Compound	Space group	Method	Result	expt.
Ba1 F4 Mn1	Cmc2_1, no. 36	vdW-DF2	second-order elastic constant C33 65.8 GPa; second-order elastic constant C44 17.3 GPa; second-order elastic constant C66 20.8 GPa	-
C-type Dy2O3	-	rev-vdW-DF2	cell length a 10.613 angstrom	a = 10.66 Å (cubic)
chalcostibite CuSbS2	-	vdW-DF3-opt2	atomic volume 20.7 Å³/atom	volume = 20.69 Å³/atom (diffraction)
C14 Laves phase NbFe2	P6_3/mmc, no. 194	optB86b-vdW	net magnetic moment μ 0.14 μB per atom	-
As3 Sn4	R-3m, no. 166	vdW-DF3-opt2	cell length a 4.123 angstrom; length of lattice vector c 36.382 angstrom	a = 4.09, c = 36.06 Å (laitakarite type)
In6 S7	P2_1/m, no. 11	rev-vdW-DF2	cell length a 9.160 angstrom; lattice parameter b 3.914 angstrom; length of lattice vector c 17.244 angstrom; angle β between lattice vectors a and c 101.76 degrees	a = 9.09, b = 3.887 Å (crystal structure determination, on the paper's own axes)
bcc Na	-	revPBE	compressional wave velocity vp 3.28 km s⁻¹; vT 1.63 km s⁻¹; Debye temperature (ΘD) 148 K	longitudinal speed of sound = 3310 m/s (293 K), transverse speed of sound = 1620 m/s (at 12 MHz), Debye temperature = 158 K (low temperature limit)
Eu2 O12 W3	C2/c, no. 15	HSEsol	net magnetic moment μ 0.71 μB per atom	-